Computed values

compound & symmetry & system & measured & functional & remark & result \\
\hline
Ba$_{24}$ThZr$_{2}$RuO$_{32}$ & No. 123 & - & - & r2SCAN & - & ρ 5.66 g/cm3; cohesive energy of the solid 5.58 eV atom⁻¹ \\
RhNbO4 & P-421m & - & - & HSE06 & - & theoretical direct gap E$_{g}$^dir 2.86 eV; theoretical E$_{g}$ (with SOC) 2.71 eV \\
indium vanadate-III & - & - & - & HSE06 & - & theoretical direct gap E$_{g}$^dir 4.70 eV \\
Al$_{5}$La$_{3}$SiO$_{14}$ & P3 & - & - & r2SCAN & - & ρ 4.76 g/cm3; energy relative to competing phases 29 meV/atom; cohesive energy of the solid 6.68 eV atom⁻¹ \\
Hf$_{2}$InSc$_{2}$N$_{3}$ & P6$_{3}$/mmc & - & - & r2SCAN & - & magnetic moment per atom 0.00 μB/atom \\
ZnRh & Pm-3m & - & - & r2SCAN & - & enthalpy of formation -0.43 eV atom⁻¹ \\
Sn$_{7}$Ir$_{3}$ & Im-3m & - & - & LDA & - & enthalpy of formation -0.29 eV atom⁻¹ \\
(10-2)-oriented Zn$_{2}$Hg$_{2}$Se$_{3}$S surface & C2 & - & - & r2SCAN+rVV10 & - & E$_{vac}$ − E$_{VBM}$ 5.84 eV \\
(110)-oriented Mo$_{7}$Hf surface & Im-3m & - & - & r2SCAN & - & surface energy per unit area 2.84 J m⁻² \\
V$_{2}$CdCu$_{5}$O$_{12}$ & Pn-3 & - & - & r2SCAN & - & maximum local magnetic moment 0.82 μB; saturation magnetic polarisation J$_{s}$ 0.06 T; magnitude of the spin polarization at the Fermi level 100 % \\
ZnC$_{2}$O$_{4}$·2H$_{2}$O & C2/c & - & volume 9.58 Å³/atom (293 K, diffraction) & r2SCAN & - & V/N 9.4 Å^3/atom \\
InYTe$_{2}$ & R-3m & - & - & r2SCAN+rVV10 & - & K$_{0}$ 34 GPa \\
Ga$_{2}$Co$_{5}$As$_{2}$ & R-3m & - & - & r2SCAN & - & elastic shear modulus 25 GPa; Young's modulus of elasticity 64 GPa \\
Ga$_{4}$ZnCaO$_{8}$ & F-43m & - & - & r2SCAN+U, scaled to measurement & - & r²SCAN+U emission energy E$_{em}$ of Mn²⁺ 2.55 eV \\
Ni$_{18}$SiSb$_{17}$ & P-62m & - & - & r2SCAN & - & elastic shear modulus 58 GPa; Young's modulus of elasticity 151 GPa \\
Zn$_{3}$Mg$_{9}$GeSe$_{13}$ & R3 & - & - & r2SCAN & - & magnetic moment per atom 0.00 μB/atom \\
(100)-oriented dysprosium oxyfluoride surface & P4/nmm & - & - & r2SCAN & - & surface energy per unit area 1.08 J m⁻² \\
Sc2GaAlO6 & P21/c & - & - & r2SCAN & - & V/N 9.6 Å^3/atom \\
Ta$_{7}$O$_{13}$N$_{3}$ & R3m & - & - & HSE06 & - & enthalpy of formation -2.39 eV atom⁻¹ \\
Pr$_{2}$RuI$_{2}$(11-22) surface & P-3m1 & - & - & r2SCAN+rVV10 & perhaps lowered by a distortion & surface energy per unit area 0.18 J m⁻² \\
(10-17)-oriented TbKS$_{2}$ surface & R-3m & - & - & r2SCAN & - & surface energy per unit area 0.51 J m⁻² \\
VBO$_{4}$ & I-4 & - & - & r2SCAN+U & - & elastic shear modulus 25 GPa; Young's modulus of elasticity 54 GPa \\
PbThO4 & P21/c & - & - & r2SCAN+rVV10 & - & enthalpy of formation -2.58 eV atom⁻¹ \\
Mo$_{30}$CsSb$_{12}$P$_{24}$ & Pmm2 & element: Sb & - & r2SCAN+rVV10, calibrated & - & isomer shift δ(¹²¹Sb) -1.69 mm/s \\
Be8Ge8P15N & P1 & (201) surface & - & r2SCAN & may be polar & surface energy per unit area 1.20 J m⁻² \\
KB$_{4}$C$_{2}$N$_{3}$ & Cmcm & - & - & r2SCAN & - & theoretical bandgap 2.13 eV \\
Pb(SO4)F2 & P21/c & - & - & r2SCAN+rVV10 & - & energy separation to the next conduction band at the CBM 0.65 eV; closest approach in energy of the top valence band to the next lower band around the VBM 0.00 eV; lowest hole effective mass in any crystal direction 2.38 m₀; depth of the highest opposite-spin valence state below the valence band maximum 0.00 eV; VB1–VB2 splitting at the VBM 0.00 eV \\
Al$_{2}$Fe$_{3}$O$_{2}$N & P-3m1 & - & - & r2SCAN & - & ρ 5.40 g/cm3; energy relative to competing phases 244 meV/atom; cohesive energy of the solid 5.39 eV atom⁻¹; electronic density of states at the Fermi level N(E$_{F}$) 0.33 per eV per atom \\
KV3O8 & P21/m & - & - & r2SCAN & - & V/N 13.3 Å^3/atom \\
(010)-oriented SrSi$_{7}$P$_{10}$ surface & P1 & - & - & r2SCAN & may be polar & surface energy per unit area 0.81 J m⁻² \\
SnGe20Si11 & I-42m & (001) surface & - & r2SCAN & - & surface energy per unit area 1.24 J m⁻² \\
SrThW4Si4C2 & P4/mmm & - & - & r2SCAN & - & E$_{surf}$ for the lowest-energy termination of the most easily formed face 0.48 J m⁻²; work function Φ for the most stable facet and termination 2.40 eV \\